[PET-OMat-S (machine-learned potential)] Nb5VN3 (Cm): volume = 13.3 Å³/atom
[PET-OMat-S (machine-learned potential)] SiSn (Pmm2): volume = 27.8 Å³/atom
[GGA-PBEsol] Pb4SnS5 (C2/m): volume = 25.3 Å³/atom
[GGA-PBEsol] VCoSi (F-43m): volume = 12.8 Å³/atom; vs observed: VCoSi (Pnma): volume 12.23 Å³/atom (293 K, diffraction)
[r²SCAN] Sn2Si2SO7 (Cm): volume = 12.8 Å³/atom
[PET-MAD-S 1.6 (machine-learned potential)] Ag9GaSn2 (P-3m1): volume = 18.4 Å³/atom
[GGA-PBEsol] SnGeCSi2 (Cm): volume = 18.2 Å³/atom
[GGA-PBE] Zn4S2SeTe (Cm): volume = 23.0 Å³/atom
[GGA-PBE] Mg2Zn3O5 (C2/m): volume = 10.0 Å³/atom
[GGA-PBE] InGaN2 (Pmn2_1): volume = 13.8 Å³/atom
[PET-OMAD-S (machine-learned potential)] 3C-silicon carbide: volume = 10.3 Å³/atom; vs observed: volume 10.35 Å³/atom (diffraction)
[GGA-PBEsol] GePb2SiC3Sn (Pmm2): volume = 18.1 Å³/atom